At the r2SCAN+rVV10 level, C14H21BrO3 (space group P21) shows a cell volume per atom of 7.9 Å3/atom. According to r2SCAN+rVV10, BaAuAs2 (space group Cmcm) has a cell volume per atom of 24.7 Å3/atom. According to r2SCAN, Mg2Cu2Ge (space group C2/c) has a cell volume per atom of 15.9 Å3/atom. At the r2SCAN+rVV10 level, TiNb2Se2S4 (space group R3m) shows a cell volume per atom of 20.6 Å3/atom. At the r2SCAN level, Zn4V2O9 (space group P-3c1) shows a cell volume per atom of 10.1 Å3/atom. As measured, Zn4V2O9 (P21) has a volume of 12.17 Å³/atom (diffraction). At the r2SCAN level, LaRhCuGa2 (space group I-4m2) shows a cell volume per atom of 18.8 Å3/atom. According to r2SCAN, Ca3Au2In9 (space group Immm) has a cell volume per atom of 24.8 Å3/atom. According to r2SCAN+rVV10, Rb2Cd3Br8 (space group C2/m) has a cell volume per atom of 34.7 Å3/atom.